DFT results

With r2SCAN+U, we obtain for a neutral O vacancy in K2Na4Fe2O5 [P42/mnm] (O-rich) an E_f of 4.5 eV.

Calculations on CoLaO3 [C2/c, monoclinic] with DFT-HSE06 yield a computed energy gap of 2.4 eV. In experiments on CoLaO3 (R-3c), the band gap is 0.3 eV (at an unstated temperature, by optical conductivity).

With r2SCAN, against HSE06's band edges, we obtain for interstitial As in Cu2CdGeSeS3 [Cm] a donor depth below Ec of 0.59 eV, an acceptor ionization energy ΔEA from the valence band edge of 1.16 eV and an energy separation between the deepest defect level and the nearest band edge of 0.59 eV.

Calculations on Co4GeO8 [F-43m] with DFT-r2SCAN yield a net spin moment of 0.0 μ_B/atom.